crystal & symmetry & case & functional & remark & result & lab value \\
\hline
Ba2TaSnO6 & P4/mmm & - & MACE-MPA-0 (machine-learned potential) & without LO-TO splitting & highest zone-center phonon 554 cm⁻¹ & - \\
Mg$_{3}$SSe$_{2}$ & Immm, orthorhombic & +2% (001) biaxial strain & GGA-PBEsol & - & volume 19.8 Å³ per atom & - \\
YVCu$_{2}$Te$_{4}$ (yttrium vanadium copper telluride) & P2/m, monoclinic & - & r2SCAN+D3(BJ)-ATM & - & formation energy -0.65 eV per atom & - \\
Ag$_{3}$AsO$_{4}$ (trisilver arsenate) & P$\bar{4}$3n, cubic & +1% (001) biaxial strain & M06-SX & - & theoretical smallest direct gap 1.673 eV & unstrained Ag3AsO4 (P-43n): band gap = 1.55 eV (powder, diffuse reflectance) \\
Na3BiS4 & I-42m & on the lattice of Ag3BiS4 & HSE & - & theoretical smallest direct gap 2.567 eV & - \\
ordered Na$_{0.5}$Li$_{1.5}$BF$_{5}$ & C2/m, monoclinic & +1% (001) biaxial strain & PET-OMat-S (machine-learned potential) & without LO-TO splitting & highest zone-center phonon 1045 cm⁻¹ & - \\
Ni-In-Sn compound NiInSn & Ima2, orthorhombic & constrained to the AgInSn lattice & GGA-PBEsol & without LO-TO splitting & highest zone-center phonon 104 cm⁻¹ & - \\
BiSeO & I4/mmm, tetragonal & -1% [001] uniaxial strain & PBEsol+D3 & - & theoretical smallest direct gap 0.506 eV & - \\
RbK3N4F2 & Cm & at 10 GPa & GGA-PBEsol & - & volume 14.9 Å³ per atom & - \\
Bi$_{3}$YO$_{4}$Se$_{2}$ & Amm2, orthorhombic & +0.5% (001) biaxial strain & GGA-PBEsol & - & static dielectric constant 80.5 & - \\
ilmenite-type nickel titanium trioxide & - & -1.5% [0001] uniaxial strain & r2SCAN+rVV10 & not the ground state & theoretical band gap 2.13 eV & - \\
V$_{2}$B$_{3}$ (vanadium boride) & Cmcm, orthorhombic & uniaxially strained by +3% along [100], zero transverse strain & GGA-PBEsol & without LO-TO splitting & highest zone-center phonon 935 cm⁻¹ & - \\